{"compound": "L10-ordered FePt", "system": "at 10 GPa", "method": "WC", "net spin moment [μB/atom]": 1.6, "experimental value": "FePt (P4/mmm) at ambient pressure: net moment = 1.7 μB/atom"}
{"compound": "EuPt2NiGe2", "space_group": "P63/mmc", "method": "PBE+U", "net spin moment [μB/atom]": 1.2}
{"compound": "CoRu2NiSi4", "space_group": "Pm", "method": "MS2", "net spin moment [μB/atom]": 0.0}
{"compound": "VFe₅O₈", "space_group": "C2/m", "method": "DFT-r2SCAN", "net spin moment [μB/atom]": 0.3}
{"compound": "NbMoCo₆", "space_group": "P6̄m2", "system": "-3.6% uniaxial strain along [11-20]", "method": "BLYP", "net spin moment [μB/atom]": 0.2}
{"compound": "Fe₂Mo", "space_group": "P6₃/mmc", "method": "DFT-PBEsol", "remark": "doubtful", "net spin moment [μB/atom]": 0.4}
{"compound": "Co2PtNi2", "space_group": "R3m", "system": "+1.2% biaxial strain in the (0001) plane", "method": "DFT-PBEsol", "net spin moment [μB/atom]": 1.0}
{"compound": "HfVN₂", "space_group": "Imm2", "system": "on the lattice of NbVN2", "method": "DFT-r2SCAN", "net spin moment [μB/atom]": 0.2}